Calculated properties

compound	symmetry	system	theory	remark	result	experimental value
Cs2InF5	P4/mmm	-	DFT-HSE06	-	calculated maximum bandgap in the neighbourhood of the Fermi energy 7.050 eV; calculated highest occupied to lowest unoccupied eigenvalue gap 7.050 eV	-
Al5N3O3	Pmm2	-	AM05	-	calculated maximum bandgap in the neighbourhood of the Fermi energy 3.393 eV; calculated highest occupied to lowest unoccupied eigenvalue gap 3.393 eV	-
K$_{3}$ReC$_{4}$N$_{4}$O$_{2}$	P$\bar{1}$	-	DFT-r2SCAN	-	calculated maximum bandgap in the neighbourhood of the Fermi energy 2.836 eV; calculated highest occupied to lowest unoccupied eigenvalue gap 2.836 eV	-
InGaN2	P-4m2	neutral N vacancy (next to 4 Ga), 32-atom cell	DFT-PBEsol	-	calculated maximum bandgap in the neighbourhood of the Fermi energy 0.792 eV; calculated highest occupied to lowest unoccupied eigenvalue gap 0.000 eV	In0.5Ga0.5N (alloy, wurtzite, P63mc): band gap = 1.75 eV (film, 295 K, optical absorption)
H$_{3}$GaNF$_{3}$	C2	nitrogen-site phosphorus, site fraction 1/6	CAM-B3LYP	-	calculated maximum bandgap in the neighbourhood of the Fermi energy 9.236 eV; calculated highest occupied to lowest unoccupied eigenvalue gap 9.236 eV	-
CaIn$_{2}$TiO$_{6}$	R3	indium-site mercury (site 2 of 2), site fraction 1/14	DFT-HSE06	doubtful: the cell's symmetry or starting geometry may have kept it from a lower structure	calculated maximum bandgap in the neighbourhood of the Fermi energy 3.039 eV; calculated highest occupied to lowest unoccupied eigenvalue gap 0.655 eV	-
Ba$_{2}$ZnO$_{3}$	C2/c	oxygen-site phosphorus (site 3 of 4), site fraction 1/12	DFT-r2SCAN	-	calculated maximum bandgap in the neighbourhood of the Fermi energy 2.047 eV; calculated highest occupied to lowest unoccupied eigenvalue gap 0.412 eV	-
MgH$_{4}$O$_{2}$Br$_{2}$	C2/m	neutral native oxygen interstitial, periodic cell with 27 atoms	DFT-HSE06	-	calculated maximum bandgap in the neighbourhood of the Fermi energy 4.626 eV; calculated highest occupied to lowest unoccupied eigenvalue gap 4.626 eV	-
RbMgBiCl$_{6}$	P312	neutral interstitial lithium, periodic cell with 27 atoms	DFT-HSE06	-	calculated maximum bandgap in the neighbourhood of the Fermi energy 2.220 eV; calculated highest occupied to lowest unoccupied eigenvalue gap 2.031 eV; net μ$_{spin}$ per cell 1 μB; maximum local spin moment 0.469 μB	-
ordered Sn$_{0.4375}$Ge$_{0.5625}$	Cm	-	DFT-HSE06	-	calculated maximum bandgap in the neighbourhood of the Fermi energy 0.217 eV; calculated highest occupied to lowest unoccupied eigenvalue gap 0.217 eV	-
CdHgZn$_{2}$Se$_{4}$	Pm	neutral vacancy on the selenium sublattice (next to 1 Cd, 2 Hg and 1 Zn), periodic cell with 32 atoms	PBE0	-	calculated maximum bandgap in the neighbourhood of the Fermi energy 2.608 eV; calculated highest occupied to lowest unoccupied eigenvalue gap 2.608 eV	-
TeSe$_{3}$O	P1	selenium-site iodine (site 4 of 6), site fraction 1/18	DFT-HSE06	doubtful: a hybrid seldom loses a moment, so this one has probably kept a false state from its start	calculated maximum bandgap in the neighbourhood of the Fermi energy 0.792 eV; calculated highest occupied to lowest unoccupied eigenvalue gap 0.000 eV; net μ$_{spin}$ per cell 0.000 μB; maximum local spin moment 0.000 μB	-
TiIrCoSi	F$\bar{4}$3m	titanium-site magnesium, 12.5% Mg doping	DFT-HSE06	not the ground state	calculated maximum bandgap in the neighbourhood of the Fermi energy 0.732 eV; calculated highest occupied to lowest unoccupied eigenvalue gap 0.000 eV; net μ$_{spin}$ per cell 14 μB; maximum local spin moment 1.706 μB	-
AgCrTiS$_{4}$	P2	neutral vacancy on the sulfur sublattice (next to 2 Ag, 1 Cr and 2 Ti), periodic cell with 28 atoms	DFT-HSE06	-	calculated maximum bandgap in the neighbourhood of the Fermi energy 0.689 eV; calculated highest occupied to lowest unoccupied eigenvalue gap 0.689 eV; net μ$_{spin}$ per cell 12 μB; maximum local spin moment 3.238 μB	-
γ-CuMoO4	P-1	F substituting for O (site 6 of 12), 1 in 24	DFT-HSE06	doubtful	calculated maximum bandgap in the neighbourhood of the Fermi energy 2.036 eV; calculated highest occupied to lowest unoccupied eigenvalue gap 0.953 eV; net μ$_{spin}$ per cell 1 μB; maximum local spin moment 0.759 μB	-
Rb$_{2}$KTlI$_{4}$	P2/m	neutral potassium-on-rubidium antisite (site 1 of 2), periodic cell with 32 atoms	DD-r²SCANH	-	calculated maximum bandgap in the neighbourhood of the Fermi energy 5.529 eV; calculated highest occupied to lowest unoccupied eigenvalue gap 5.529 eV	-